DFT results

Crystal, Space group, Case, Functional, Result, observed
rhombohedral CaHfLa2Zn4, "R-3m, #166", "+2% strain along the [0001] axis, no transverse cell relaxation", SCAN, calculated energy gap 0.00 eV, -
trigonal GaInN3Sc, "P-3m1, #164", -, DFT-PBE, wavenumber of the lowest-lying optical phonon at the Brillouin zone centre (negative if imaginary) 70.47 cm⁻¹, -
monoclinic HfO8Zr3, "P2, #3", -, optB88-vdW, directionally averaged hole effective mass (harmonic mean) 2.207 m_0, -
AuIn2Sn2, C2/c, "+3.6% uniaxial strain along [001], other dimensions held", DFT-PBE, average nearest-neighbor distance ⟨dNN⟩ 2.922 Å; smallest first-neighbour distance of tin 2.891 Å; distance from Sn to its farthest first-shell neighbor 3.157 Å, -
RuIr, P-6m2, -, SCAN, formation energy from the elements -0.04 eV atom⁻¹, -
tetragonal AuCdSb, "P4/nmm, #129", -, DFT-PBEsol, density of states at the Fermi level 0.330 states/eV per atom, -
CoPd3Ni2Si3, I-4m2, at 6 GPa, DFT (r2SCAN), calculated energy gap 0.00 eV, -
tetragonal HfO4Ti, "P-4m2, #115", under 20 GPa, PBE0, calculated lowest direct bandgap 4.784 eV, -
t-HfO2, -, under 5 GPa, HSE06@PBE, calculated lowest direct bandgap 6.560 eV, "HfO2 (monoclinic, P21/c) at ambient pressure: smallest direct gap = 5.61 eV (powder, 300 K, diffuse reflectance)"
Si7C6Ge, Imm2, -0.8% uniaxial strain along [001], DFT-PBE, unit-cell parameter a 3.103 Å; b 23.18 Å; c lattice constant 4.488 Å; ρ 3.512 g/cc; average nearest-neighbor distance ⟨dNN⟩ 1.931 Å; smallest first-neighbour distance of carbon 1.875 Å, -
orthorhombic Br2Cl4K2Os, "Imm2, #44", under 1 GPa, DFT-PBE, magnetic moment 0.22 μB/atom, -
trigonal GaInSeTe, "P-3m1, #164", under biaxial strain of +2% in the (0001) plane, rVV10, calculated energy gap 0.00 eV, -